{"formula": "ordered Hf0.25Zr0.5Ti0.25O2", "sg": "Pmm2", "xc": "revPBE", "remark": "doubtful: it includes the strain energy of another functional's geometry", "ΔEf [eV per atom]": -3.1}
{"formula": "sodium niobium sulfide NaNbS2", "sg": "P6_3/mmc", "xc": "PBE", "second-order elastic constant C33 [GPa]": 125.2, "second-order elastic constant C44 [GPa]": 40.71}
{"formula": "SiO2", "sg": "P6222", "xc": "BLYP+D3(BJ)", "calculated minimum direct energy gap [eV]": 5.729, "experiment": "SiO2 (P42/mnm): optical gap = 8.75 eV (single crystal, 290 K, optical absorption threshold)"}
{"formula": "zirconium germanide ZrGe2", "sg": "Fddd", "xc": "PBEsol", "mass density [g/cm³]": 7.444, "nearest-neighbor distance averaged over all atoms [angstrom]": 2.720, "cell parameter a [angstrom]": 5.219, "b [angstrom]": 8.869, "lattice parameter c [angstrom]": 9.118, "average Zr-site bond length (10 nearest neighbors) [angstrom]": 2.886}
{"formula": "In2Ga2Se3Te", "sg": "P3m1", "xc": "rev-vdW-DF2", "ΔEf [eV per atom]": -0.4}
{"formula": "barium aluminum zirconium oxide BaAl2ZrO6", "sg": "R32", "case": "under 4.5 GPa", "xc": "HSE06@PBE", "calculated minimum direct energy gap [eV]": 5.090}
{"formula": "ordered Sc0.5In0.5N", "sg": "C2/m", "case": "+1.5% shear, axes [001] and [010]", "xc": "PBEsol", "minimum optical phonon frequency ω_min at the Γ point (imaginary modes negative) [cm^-1]": 123.6, "relative permittivity εr (electronic contribution, averaged over directions)": 9.576}
{"formula": "TiNbSi4", "sg": "F222", "xc": "LDA", "remark": "doubtful: it includes the strain energy of another functional's geometry", "ΔEf [eV per atom]": -0.6}
{"formula": "Ag1 Sb1 Se1 Te1", "sg": "P3m1", "case": "(0001) plane strained biaxially by +2%, remaining dimensions unchanged", "xc": "MACE-MPA-0 (machine-learned potential)", "strain energy [meV/atom]": 7.095, "mean in-plane stress σ∥ (positive = tensile) [GPa]": 2.031}
{"formula": "YLuSe2F2", "sg": "R-3m", "case": "+0.8% biaxial strain in the (0001) plane", "xc": "PBE", "out-of-plane strain ε⊥ for the (0001) orientation [%]": -0.368}
{"formula": "intermetallic NiAuAl", "sg": "I-4m2", "xc": "PBE", "N(E) within ~0.2 eV of EF [states/eV per atom]": 0.572, "average vF [10⁵ m/s]": 6.363}
{"formula": "intermetallic LiCaGa", "sg": "P-6m2", "xc": "PET-OMat-S (machine-learned potential)", "average volume per atom [Å³/atom]": 24}